Calculated properties

## Zr2IrPd3Si4 (space group P-4m2, #115)
DFT (r2SCAN) results
D_calc: 8.424 g cm⁻³
mean NN distance: 2.489 angstrom
a-axis lattice constant: 3.857 angstrom
lattice parameter c: 10.69 angstrom
average distance from the Pd site to its first coordination shell: 2.428 angstrom

## Cs6AgAuO2 (space group P-6m2, #187)
AM05 results
formation energy from the elements: -0.79 eV/atom

## Ta2IrAl5 (space group C2/m, #12)
v2-sregTM results
average DOS within approximately ±0.2 eV of the Fermi level: 0.518 states/eV per atom

## In6Ag2Ga (space group P-3m1, #164)
DFT (r2SCAN) results
atomic volume: 24.1 Å³ per atom

## VMo2Si3C6 (space group P3m1, #156), under uniaxial strain of +3% in the [1-100] direction
DFT (PBEsol) results
average DOS within approximately ±0.4 eV of the Fermi level: 0.306 states/eV per atom
E(ε) − E(0): 8.334 meV per atom
axial stress under uniaxial loading (tensile positive): 8.060 GPa

## Ta7Ru (space group I4/mmm)
DFT (r2SCAN) results
average DOS within approximately ±0.2 eV of the Fermi level: 0.823 states/eV per atom

## AuHgGa2 (space group Cmcm, #63)
DFT (PBEsol) results
computed energy band gap: 0.00 eV

## ZrCo2Ga (space group Fm-3m, #225), fixed ZrPd2Ga cell
PBEsol+SOC results
average DOS within approximately ±0.2 eV of the Fermi level: 0.515 states/eV per atom
largest on-site spin moment: 0.690 μ_B
magnitude of the largest atomic orbital magnetic moment: 0.030 μ_B

## Ca2Si3O8 (space group C2/m), on the lattice of Ca2Ge3O8
DD-RSH-CAM results
computed direct band gap: 7.683 eV

## Sc2Y2GaSb5 (space group R-3m, #166)
DFT (PBEsol) results
formation energy from the elements: -0.78 eV/atom

## UFe2P2 (space group P4/nmm, #129), +1.5% (001) biaxial strain, out-of-plane dimension fixed
DFT (PBEsol) results
remark: without LO-TO splitting
highest Γ-point phonon frequency: 447 cm^-1

## MnZn3Pt12 (space group Im-3m, #229)
optB88-vdW results
computed energy band gap: 0.00 eV

## PdCo7Ge4 (space group P-3m1, #164)
DFT (PBEsol) results
D_calc: 9.719 g cm⁻³
mean NN distance: 2.356 angstrom
a-axis lattice constant: 3.970 angstrom
lattice parameter c: 10.13 angstrom
average distance from the Co site to its first coordination shell: 2.549 angstrom

## chalcopyrite CuAlSe2, under uniaxial strain of -0.5% in the [001] direction
SCAN results
atomic volume: 21.4 Å³ per atom
measured: unstrained CuAlSe2 (I-42d): volume = 21.54 Å³/atom (diffraction)

## Be2Zn3S3Te2 (space group R3m, #160), shear strain of +3.6% between the [0001] and [1-100] directions
hybrid DFT (HSE06) results
mean NN distance: 2.301 angstrom
distance from beryllium to the closest atom in its first coordination shell: 2.074 angstrom
distance from beryllium to the furthest atom in its first coordination sphere: 2.417 angstrom

## Cr2Fe2PtNi3 (space group I4mm, #107)
DFT (PBEsol) results
D_calc: 10.74 g cm⁻³
mean NN distance: 2.487 angstrom
a-axis lattice constant: 3.520 angstrom
lattice parameter c: 14.64 angstrom
avg. NN distance at the Cr site (12 neighbors): 2.516 angstrom